- MgLa4Ag2Zn (R-3m): r2SCAN ρ 6.308 g cm⁻³, nearest-neighbor distance averaged over all atoms 3.209 angstrom, a-axis lattice constant 5.439 angstrom, lattice parameter c 26.54 angstrom, mean radius of the first coordination shell around the lanthanum site 3.447 angstrom
- NiCu6 (R-3): HSE06 lowest optical phonon frequency at Γ (imaginary shown as negative) 138.2 cm⁻¹
- MnBaSb2 (P4/nmm): LAK largest atomic spin magnetic moment 4.180 μB; vs experiment: MnBaSb2 (I4/mmm): ordered moment 3.95 μB (for Mn, at 4 K, by neutron diffraction, on a single crystal)
- CdCu2SiSe4 (I-42m): TASK conduction-band effective mass 0.16 m0
- Cd2Pb3S5 (I4/mmm): HISS+SOC average volume per atom 23.9 Å³/atom
- orthorhombic lanthanum indate, biaxially strained by -1.2% in the (001) plane: PBEsol calculated band gap 2.95 eV
- NbRbCl6 (C2/m): HSE06 calculated Eg^dir 3.453 eV, hole effective mass (harmonic mean over directions) 2.027 m0
- Ru3Ni2Al5 (P2/m), +0.75% biaxial strain in the (001) plane: MACE-MPA-0 (machine-learned potential) average volume per atom 13.2 Å³/atom
- PtSnNbSe6 (R3): BEEF-vdW calculated band gap 0.00 eV
- Y2NiZn (P4/mmm): HSE06 K0 72 GPa
- Ga6PAs5 (Cm), -3% biaxial strain parallel to (010), zero out-of-plane strain: LDA calculated band gap 0.84 eV
- La2Rh4CuBi3 (P-4m2): r2SCAN average DOS within approximately ±0.2 eV of the Fermi level 0.553 states/eV per atom